{"compound": "ordered Ga₀.₂₅Al₀.₇₅N", "space_group": "P-43m, no. 215", "method": "DFT-HSE06", "calculated min. direct gap [eV]": 4.604, "measured": "Ga0.25Al0.75N (alloy, wurtzite, P63mc): band gap = 5.25 eV (film, 300 K, deep-UV photoluminescence)"}
{"compound": "PbLa₂TiO₆", "space_group": "R-3, no. 148", "method": "PBE+U", "calculated min. direct gap [eV]": 2.389}
{"compound": "rock-salt LiBr", "space_group": "Fm-3m", "system": "at 1.5 GPa", "method": "DFT-HSE06", "calculated min. direct gap [eV]": 6.451, "measured": "LiBr (Fm-3m) at ambient pressure: band gap = 7.6 eV"}
{"compound": "ordered PbZr₀.₅Hf₀.₅O₃", "space_group": "Pmm2, no. 25", "system": "(001) plane strained biaxially by -2%", "method": "rSCAN", "calculated min. direct gap [eV]": 3.144}
{"compound": "silicon dioxide (SiO₂)", "space_group": "P6₂22, no. 180", "method": "LAK", "calculated min. direct gap [eV]": 6.231, "measured": "SiO2 (P42/mnm): optical gap = 8.75 eV (single crystal, 290 K, optical absorption threshold)"}
{"compound": "NaLi₂H₃", "space_group": "P-3m1, no. 164", "system": "-1% strain applied along the [11-20] axis", "method": "DFT-HSE06", "calculated min. direct gap [eV]": 4.871}
{"compound": "BaPb₂C₂O₆F₂", "space_group": "R-3m, no. 166", "system": "(10-10) plane strained biaxially by -2.25%", "method": "rev-vdW-DF2", "calculated min. direct gap [eV]": 4.098}
{"compound": "Bi3PO7", "space_group": "P-1", "system": "on the lattice of Bi3SbO7", "method": "DFT-PBE", "calculated min. direct gap [eV]": 2.703}
{"compound": "rocksalt magnesia", "method": "r2SCAN+D3(BJ)-ATM", "calculated min. direct gap [eV]": 5.786, "measured": "band gap = 7.8 eV (rock-salt, approximate)"}
{"compound": "CdHgSTe", "space_group": "Pmm2", "method": "PBE0", "calculated min. direct gap [eV]": 1.222}
{"compound": "SnWO₅", "space_group": "Pmn2₁, no. 31", "method": "DFT-PBE", "calculated min. direct gap [eV]": 1.270}
{"compound": "K₄AsF", "space_group": "R-3m, no. 166", "system": "cell parameters taken from Rb₄AsF", "method": "PBE+D3(BJ)", "remark": "doubtful: the gap is so narrow that the bands may be crossed or inverted", "calculated min. direct gap [eV]": 0.196}
{"compound": "anhydrous lithium hydroxide (LiOH)", "space_group": "P4/nmm, no. 129", "method": "DFT (LDA)", "calculated min. direct gap [eV]": 4.142}
{"compound": "InAlO₃", "space_group": "R3m, no. 160", "method": "GW (G0W0@PBE)", "calculated min. direct gap [eV]": 1.781}
{"compound": "BaPbZr₂O₆", "space_group": "P4/mmm, no. 123", "method": "DFT (LDA)", "calculated min. direct gap [eV]": 3.445}
{"compound": "bismuth trioxide (Bi₂O₃)", "space_group": "Fd-3m, no. 227", "method": "r2SCAN+D4", "calculated min. direct gap [eV]": 2.942, "measured": "Bi2O3 (β, tetragonal, P-421c): band gap = 2.58 eV"}
{"compound": "θ-aluminium oxide", "system": "(001) plane strained biaxially by -2%", "method": "DFT-PBE", "calculated min. direct gap [eV]": 5.018, "measured": "unstrained Al2O3 (α (sapphire), R-3c): band gap = 8.8 eV"}
{"compound": "tetragonal tungstic oxide", "space_group": "P4/nmm, no. 129", "system": "(110) plane strained biaxially by -4.5%", "method": "DFT-PBE", "calculated min. direct gap [eV]": 0.653, "measured": "unstrained WO3 (P21/c): smallest direct gap = 3.5 eV (direct optical gap, photoelectrochemical)"}
{"compound": "sodium bismuth disulfide (NaBiS₂)", "space_group": "R-3m, no. 166", "method": "DFT-PBEsol", "calculated min. direct gap [eV]": 1.529, "measured": "NaBiS2 (alloy, Fm-3m): band gap = 1.4 eV (nanostructure, optical absorption)"}
{"compound": "Cu2GaScO4", "space_group": "P-3m1", "method": "GW (G0W0@PBE)", "calculated min. direct gap [eV]": 2.861}
{"compound": "Cd3HgS2Se2", "space_group": "Pmm2", "system": "-0.75% biaxial strain in the (100) plane", "method": "B3LYP", "calculated min. direct gap [eV]": 1.585}
{"compound": "vanadyl trifluoride (VOF₃)", "space_group": "P4₁, no. 76", "method": "HSEsol", "calculated min. direct gap [eV]": 4.963}
{"compound": "γ-HMnO₂", "system": "at a pressure of 16 GPa", "method": "DFT-HSE06", "calculated min. direct gap [eV]": 2.974, "maximum local spin moment [μB]": 3.710}
{"compound": "RuFe₃Si₄", "space_group": "R3, no. 146", "system": "(0001) plane strained biaxially by +1%", "method": "DFT-HSE06", "remark": "doubtful: the step to a band edge, which was taken from another method's bands, may not hold here", "calculated min. direct gap [eV]": 1.297}
{"compound": "ordered AlP₀.₂₅As₀.₇₅", "space_group": "Pmm2, no. 25", "system": "(001) plane strained biaxially by +1%", "method": "HSE06@PBE", "calculated min. direct gap [eV]": 1.996}
{"compound": "lutetium orthotantalate (LuTaO₄)", "space_group": "Pc, no. 7", "method": "DFT-r2SCAN", "calculated min. direct gap [eV]": 4.117}
{"compound": "wurtzite Si₀.₅Ge₀.₅", "space_group": "P6₃mc, no. 186", "system": "(11-20) plane strained biaxially by -1.2%", "method": "DFT-PBEsol", "remark": "doubtful: the gap is so narrow that the bands may be crossed or inverted", "calculated min. direct gap [eV]": 0.253}
{"compound": "MgSn₃O₄", "space_group": "I4mm, no. 107", "method": "PBE0@PBE", "calculated min. direct gap [eV]": 3.413}
{"compound": "cubic Ba2BiTaO6", "space_group": "Fm-3m", "system": "+1.5% uniaxial strain along [001], other dimensions held", "method": "DFT-PBEsol", "calculated min. direct gap [eV]": 2.639, "measured": "Ba2BiTaO6 (R-3): band gap = 3.2 eV (film, 40 nm, optical absorption)"}
{"compound": "germanium(IV) nitride (Ge₃N₄)", "space_group": "P31c, no. 159", "method": "HSE06@PBE", "calculated min. direct gap [eV]": 3.763}
{"compound": "AlP", "space_group": "P63mc", "system": "on the lattice of AlAs", "method": "GW (G0W0@PBEsol)", "calculated min. direct gap [eV]": 2.897, "measured": "unstrained AlP (cubic, F-43m): smallest direct gap = 3.6 eV (4.2 K, at Γ point)"}
{"compound": "wurtzite ZnTe", "space_group": "P63mc", "method": "HSE03", "calculated min. direct gap [eV]": 2.095, "measured": "ZnTe (P63mc): band gap = 2.3 eV (nanostructure, micro-photoluminescence of single nanowires at room temperature)"}